Simulation summary

Q: What does GGA-PBEsol give for ScYO₃ (R3c) (ε_[0001] = -2.25%, uniaxial)?
A: The atomic volume is 12.5 Å³/atom.

Task: estimate the WC result for MgGeN2 (R3m) (+0.8% biaxial strain in the (0001) plane).
Answer: atomic volume 12.4 Å³/atom

Task: estimate the r²SCAN result for InGaSbAs (R3m).
Answer: atomic volume 28.9 Å³/atom

Task: estimate the GGA-PBE result for NaLi2H3 (P-3m1) (+1% uniaxial strain along [11-20]).
Answer: atomic volume 10.1 Å³/atom

Q: What does GGA-PBE give for GeBiGaSe₄ (I4̄m2) (at 2 GPa)?
A: The atomic volume is 24.5 Å³/atom.

Task: estimate the GGA-PBEsol result for RuCoNi₂Si₈ (R3m).
Answer: atomic volume 13.3 Å³/atom

Task: estimate the PET-OMat-S (machine-learned potential) result for Heusler Ni₂MgIn.
Answer: atomic volume 14.7 Å³/atom

Q: What does PET-OMAD-S (machine-learned potential) give for Na₂LiF₃ (P3̄m1) (under biaxial strain of -1% in the (0001) plane)?
A: The atomic volume is 10.8 Å³/atom.

Q: What does GGA-PBE give for GaAlN₂ (Cm) (under biaxial strain of +1% in the (001) plane)?
A: The atomic volume is 11.3 Å³/atom.

Task: estimate the GGA-PBEsol result for CaMgOS (R3m) (at 7.5 GPa).
Answer: atomic volume 14.4 Å³/atom

In experiments on HgV2P4O14 (P-1), the volume is 12.29 Å³/atom (diffraction).
Q: What does AM05 give for HgV₂P₄O₁₄ (P1̄) (remark: doubtful)?
A: The atomic volume is 12.1 Å³/atom.

Q: What does PET-MAD-S 1.6 (machine-learned potential) give for TiNb2N3 (I4/mmm)?
A: The atomic volume is 10.4 Å³/atom.